Calculations on a (110) slab of orthorhombic FePtNi₂ [#74] (t_film = 4.2 Å) with GGA-PBEsol yield a γ_surf of 2.08 J m-2.
With GGA-PBE, we obtain for a (001) slab of orthorhombic MoGeSi [#63] (t_film = 11.6 Å) an E_vac − EF of 4.22 eV.
With vdW-DF2, we obtain for AgCuIn4 [I422] a DOS within ~0.2 eV of EF of 0.427 states/eV per atom.
Calculations on the (11-20) surface of Zn3GeO4 [R3m] (8.5 Å film) with PBEsol+D3(BJ) yield an E_vac − E_CBM of 4.49 eV.
With PBE+D3(BJ), we obtain for a sheet of TaSnSe4 [P2/m] (1 layer) a cleaving energy of 0.44 J m-2.
With r²SCAN, we obtain for Cl substituting for Te (site 1 of 2) in ScTe [P63/mmc] (25% Cl) an a of 4.119 Å, a lattice parameter c of 13.24 Å, a mean distance between the dopant and its 6 nearest neighbours of 2.841 Å and a relative change in mean atomic volume of -4.675 %.
With GGA-PBEsol, we obtain for monoclinic Zr₂Ti₃MoN₆ [#8] an average distance from Zr to its 6 nearest neighbors of 2.219 Å.
With PBE0@PBE, we obtain for trigonal MgCdZnTe₃ [#156] a calculated Eg (direct) of 2.411 eV.
In the lab, the (110) surface of GaP (F-43m) shows a surface energy of 1.9 J/m² (zinc-blende, (110) face). With WC, we obtain for a (110) slab of GaP (t_film = 5.8 Å) (remark: doubtful: it includes the strain energy of another functional's geometry) a γ_surf of 0.96 J m-2.
With r²SCAN, we obtain for a neutral Pd vacancy in LiPd2Sn [Fm-3m] (32-atom cell) a DOS within ~0.4 eV of EF of 0.361 states/eV per atom.
With GGA-PBEsol, we obtain for the (010) surface of Al4As3Sb [Cm] (10.3 Å film) an ionisation energy of 5.19 eV.
Experiment gives SrS (Fm-3m) a volume of 27.26 Å³/atom (diffraction). Calculations on rock-salt SrS with r²SCAN yield a cell volume per atom of 27.6 Å^3/atom.
Calculations on a (0001)-oriented film of Si₃N₄ (approx. thickness 7 Å, As instead of the outermost N) with LDA yield an ionisation energy of 5.53 eV.
Calculations on Na3Li5O4 [P-43m] with GGA-PBEsol yield a maximum phonon frequency at Γ (simulation cell) of 543.6 cm^-1.
Calculations on a (112̄0) slab of rhombohedral ordered Sn₀.₂₅Ge₀.₇₅ [#160] (4.2 Å layer with hydrogen surface passivation) with GGA-PBEsol yield an ionisation energy of 4.90 eV.
Calculations on NbW2CN2 [C2] with r²SCAN yield a cell volume per atom of 10.5 Å^3/atom.
Measurements on Ni3Sn4 (C2/m) find a formation enthalpy of -168 kJ/mol (solution calorimetry in liquid tin). With LDA, we obtain for monoclinic Ni₃Sn₄ [#12] a formation energy per atom of -0.31 eV per atom.
Measurements on ZrC (Fm-3m) find a shear modulus of 168 GPa (average shear modulus), a Young's modulus of 400 GPa (B1), a C11 of 472 GPa (cubic, single crystal, 298 K), a C12 of 98.7 GPa (single crystal, 298 K, carbon-deficient, ZrC0.89 to ZrC0.94) and a C44 of 159.3 GPa (single crystal, 298 K, carbon-deficient, ZrC0.89 to ZrC0.94). With r2SCAN+D3(BJ)-ATM, we obtain for cubic ZrC a DOS within ~0.4 eV of EF of 0.135 states/eV per atom, a Voigt–Reuss–Hill shear modulus of 174.8 GPa, a Hill-averaged Young's modulus of 420.2 GPa, an elastic constant C11 of 483.8 GPa, an elastic constant C12 of 110.3 GPa and an elastic constant C44 of 167.3 GPa.
With MACE-MPA-0 (machine-learned potential), we obtain for monoclinic ordered Ba₀.₅Sr₀.₅Al₄ [#12] a cell volume per atom of 22.9 Å^3/atom.
As measured, PbSe0.5Te0.5 (alloy, Fm-3m) has a band gap of 0.3 eV (300 K, optical gap). Calculations on Pb2SeTe [R-3m] with rev-vdW-DF2 yield a calculated largest spacing between adjacent energy levels near the Fermi level of 0.599 eV and a calculated energy gap between occupied and unoccupied states of 0.599 eV.
Experimentally, WSi2 (I4/mmm) has a volume of 13.48 Å³/atom (diffraction). With r2SCAN+D3(BJ), we obtain for hexagonal WSi₂ a cell volume per atom of 13.2 Å^3/atom.
Calculations on tin substituting for arsenic (Sn_As) in trigonal ordered In₀.₅Al₀.₅As [#164] (5.56% Sn doping) with vdW-DF-C09 yield a DOS within ~0.4 eV of EF of 0.373 states/eV per atom.
With PET-OMat-S (machine-learned potential), we obtain for the (100) surface of W3Ge2Si4 [C2/m] (4.0 Å film) a γ_surf of 1.91 J m-2.
Calculations on a neutral niobium antisite on the tantalum site (Nb_Ta) in trigonal TaNbWP₃ [#156] (pure-element reservoirs, 24-atom supercell) with GGA-PBE yield a defect formation enthalpy ΔHf of -0.22 eV.